LiLuMo2O8 in P2 by r²SCAN → volume 11.9 Å³/atom
Cs2Ta2VO8 in P4bm by r²SCAN+U → volume 15.5 Å³/atom
LiBiSe2 in Fd-3m by HSEsol → net magnetic moment 0.00 μB/atom
Fe4Co5Ge3 in Imm2 by r²SCAN → net magnetic moment 1.42 μB/atom
WMn2FeCo4 in P4/mmm by r²SCAN → formation energy -0.12 eV/atom
Sr4NiRuO8 in Cmmm by r²SCAN+U → formation energy -2.40 eV/atom
NaLi2Cl3 in P4_2/mnm by r²SCAN → formation energy -2.03 eV/atom
Nd3MgRu2 in P4/mmm by GGA-PBE (remark: 4f levels left out) → calculated band gap 0.00 eV
Y2MgGeO6 in P2_1/c by an optimally tuned hybrid with spin-orbit coupling → calculated band gap 7.63 eV
Ca2YN2 in P-3m1 by r²SCAN → net magnetic moment 0.00 μB/atom
Cu3MnTe4 in P-43m by r²SCAN → density 6.31 g/cm³, energy above competing phases 18 meV/atom, cohesive energy 3.19 eV/atom, states at Fermi level 0.52 per eV per atom
CoBeB in Cmcm by r²SCAN (remark: the magnetic order is undecided) → largest atomic moment 0.66 μB, magnetisation 0.00 T, size of the spin polarisation at Fermi level 0.0 %, lead of parallel spins over the best other order -1 meV per magnetic atom
zinc metaphosphate in Aea2 by r²SCAN → volume 18.4 Å³/atom; vs experiment: ZnP2O6 (C2/c): volume 11.31 Å³/atom (diffraction)
Ni5V2O10 in C2/m by r²SCAN+rVV10 → volume 9.7 Å³/atom
TbH3 in Fm-3m by GGA-PBE → density 7.67 g/cm³, energy above competing phases 64 meV/atom, states at Fermi level 0.08 per eV per atom; vs experiment: TbH3 (hexagonal, P-3c1): density 6.81 g/cm³
Cd3Si13P12Cl10 in P31m by r²SCAN+rVV10 → density 2.64 g/cm³, energy above competing phases 30 meV/atom, cohesive energy 3.83 eV/atom